Calculated properties

Task: estimate the MACE-MPA-0 (machine-learned potential) result for orthorhombic OSiZr3 in Cmcm, no. 63.
Answer: average volume per atom 16.7 Å³ per atom

Q: What does DFT-r2SCAN give for Pt3HgIn2 in P4/mmm (remark: doubtful: the cell is unstable against strain in DFT)?
A: The elastic constant C11 is 123.2 GPa, the elastic constant C12 is 188.7 GPa, the elastic constant C13 is 151.9 GPa, the elastic constant C33 is 169.5 GPa and the elastic constant C44 is 35.99 GPa.

Task: estimate the PET-OMat-S (machine-learned potential) result for rhombohedral barium orthovanadate in R-3m, no. 166 (-2% isotropic strain within the (0001) plane).
Answer: average volume per atom 16.3 Å³ per atom
In the lab, unstrained Ba3V2O8 (R-3m) shows a volume of 15.88 Å³/atom (diffraction).

Task: estimate the MS-B86bl result for CaMgPH in P63mc.
Answer: directional harmonic mean hole mass ⟨1/mh*⟩⁻¹ 0.547 m0

Task: estimate the DFT (LDA) result for trigonal Cr2MnO8 in P-3, no. 147 (spin-parallel state).
Answer: largest single-site spin moment (m_max) 2.196 μ_B

Task: estimate the DFT-r2SCAN result for tetragonal BrO4Y3 in P4/mmm, no. 123.
Answer: conduction-band effective mass 0.45 m0

Q: What does DFT-r2SCAN give for tetragonal CoGa8La2 in P4/mmm, no. 123?
A: The average volume per atom is 19.7 Å³ per atom.

Task: estimate the HISS result for Ba3Cd2P4 in C2/m.
Answer: D(E) averaged from about 0.2 eV below to about 0.2 eV above EF 0.242 states/eV per atom

Q: What does DFT-r2SCAN give for trigonal Al2CoCu3Hf2 in P3m1, no. 156 ([11-20] axis strained uniaxially by +0.8%)?
A: The unit cell dimension a is 4.133 Å, the lattice constant c is 7.960 Å, the mass density is 9.265 g/cm³, the mean nearest-neighbour distance is 2.505 Å, the shortest Cu–X distance (X in the first shell) is 2.475 Å and the longest Cu bond length in the first coordination shell is 2.778 Å.

Q: What does DD-PBE0 give for CaWO4 in I41/a (+3% biaxial strain in the (100) plane)?
A: The calculated electronic band gap is 6.40 eV.

Task: estimate the r²SCAN+D3(BJ) result for rhombohedral stannic sulfide in R-3m, no. 166 ((10-10) biaxial strain, ε∥ = +1.5%, ε⊥ = 0).
Answer: conduction-band effective mass 0.54 m0

Q: What does DFT-r2SCAN give for cubic In2Pd in Fm-3m, no. 225?
A: The average volume per atom is 21.8 Å³ per atom.

Q: What does N12 give for tetragonal Ni2Si2TiZr in P-4m2, no. 115?
A: The calculated min. direct gap is 0.528 eV.

Q: What does LAK give for molybdenum?
A: The average volume per atom is 16.3 Å³ per atom.
In experiments on it, the volume is 15.57 Å³/atom (diffraction).

Q: What does r²SCAN+D3(BJ) give for trigonal Te10Ti4Zr in P-3m1, no. 164?
A: The E_form is -0.87 eV/atom.

Task: estimate the SCAN result for Au7Ni2Sn2Sb in P-3m1 (at 12 GPa).
Answer: D(E) averaged from about 0.4 eV below to about 0.4 eV above EF 0.361 states/eV per atom

Task: estimate the MS0 result for Sc8AsP3Te4 in R-3m (remark: doubtful: it includes the strain energy of another functional's geometry).
Answer: E_form -1.45 eV/atom

Task: estimate the HSE06+D3 result for C13H16Ru in P212121 (at 2 GPa).
Answer: average volume per atom 7.7 Å³ per atom
In experiments on C13H16Ru (P212121) at ambient pressure, the volume is 8.90 Å³/atom (150 K, diffraction).

Q: What does DFT (LDA) give for Sn2MnSe3S3 in Cm (+1.5% biaxial strain in the (001) plane, other dimensions held)?
A: The largest single-site spin moment (m_max) is 3.005 μ_B.

Task: estimate the Hartree-Fock result for NiMoO4 in Cmcm (spins up-up-down-down).
Answer: total magnetic moment per atom 0.00 Bohr magnetons per atom

Q: What does TASK give for monoclinic O2SSc6Zr3 in C2/m, no. 12?
A: The D(E) averaged from about 0.4 eV below to about 0.4 eV above EF is 0.732 states/eV per atom.

Q: What does DFT (LDA) give for hexagonal IrNi5 in P-62m, no. 189 (+1.5% isotropic strain within the (0001) plane)?
A: The average volume per atom is 11.0 Å³ per atom.

Q: What does DFT-PBEsol give for orthorhombic AsCd4ISe2 in Ama2, no. 40?
A: The E_form is -0.42 eV/atom.

Q: What does rMS-RPBEl give for orthorhombic Fe3Ni in Cmmm, no. 65?
A: The total magnetic moment per atom is 2.05 Bohr magnetons per atom.